Computed values

Compound; Space group; Case; experimental value; Method; Remark; Result
CsRbTl2Hg2S4; P2; +1% biaxial strain in the (001) plane; -; PBEsol; -; volume 33.6 Å³/atom
TiTa4; R-3m; -; -; MACE-MPA-0 (machine-learned potential); -; energy of formation 0.04 eV/atom
rock-salt SrS; #225; +0.8% uniaxial strain along [111]; unstrained SrS (Fm-3m): volume 27.14 Å³/atom (diffraction); PBEsol; -; volume 26.7 Å³/atom
Pd5Sn; C2; -; -; HSE06; -; calculated band gap 0.00 eV
monoclinic scandium gallium aluminum nitride Sc2GaAlN4; #12; at 8 GPa; -; r2SCAN; -; "longest distance from Ga to its first shell of neighbours 2.121 Å; change in volume -3.191 %"
tetragonal Ta-Pt compound TaPt; #129; -; -; LDA; -; energy of formation -0.62 eV/atom
rhombohedral Mg4ZnS2Te3; #160; -; -; PBEsol; -; volume 27.7 Å³/atom
RbIrTe2; P63/mmc; -; -; vdW-DF3-opt2; without LO-TO splitting; top optical phonon 176 cm-1
monoclinic bismuth gallium phosphide Bi3GaP4; #6; -; -; r2SCAN; -; volume 29.2 Å³/atom
hexagonal Sn2Se3Te; #187; -; -; r2SCAN+rVV10; doubtful; density of states within about 0.4 eV of the Fermi level 0.415 states/eV per atom
trigonal barium nickel bismuth oxide BaNiBiO6; #149; -; -; MACE-MPA-0 (machine-learned potential); -; volume 15.6 Å³/atom
CsYSe2; P-3m1; -; -; PBEsol; without LO-TO splitting; top optical phonon 204 cm-1
galena (PbS); Fm-3m; +0.5% uniaxial strain along [110]; -; r2SCAN; -; lowest optical phonon at the zone centre (negative if imaginary) 32.18 cm⁻¹
monoclinic zirconium tin oxide ZrSnO4; #7; -; -; HSE06; -; calculated band gap 4.88 eV
ZnS; I4/m; -; ZnS (zinc blende, F-43m): band gap 3.68 eV (direct, bulk); WC; -; calculated smallest direct gap 2.050 eV
cubic Li-Ta-Ir-Al compound LiTaIrAl; #216; -; -; LDA; -; energy of formation -0.67 eV/atom
rhombohedral beryllium magnesium selenide BeMg3Se4; #160; -; -; PET-OMat-S (machine-learned potential); -; lowest optical phonon at the zone centre (negative if imaginary) 38.24 cm⁻¹
SrPdCl4; I4/mcm; -; -; PBEsol; -; elastic Debye temperature 221.1 K
monoclinic GeO2; #15; -; GeO2 (P42/mnm): volume 9.26 Å³/atom (diffraction); r2SCAN; -; volume 13.1 Å³/atom
Sn4Si5Ge; Imm2; -; -; PBEsol; -; energy of formation 0.13 eV/atom
tetragonal SrAgPO4; #82; -; -; PBEsol; -; static permittivity 8.9
V4CrMo5; Amm2; -; -; PBEsol; -; volume 13.9 Å³/atom
tetragonal Al4N2PAs; #111; -; -; PBEsol; -; density of states within about 0.2 eV of the Fermi level 0.181 states/eV per atom
trigonal magnesium titanium oxide Mg2TiO4; #164; +1.5% shear strain between [1-100] and [0001]; -; RS-DDH; -; calculated band gap 7.25 eV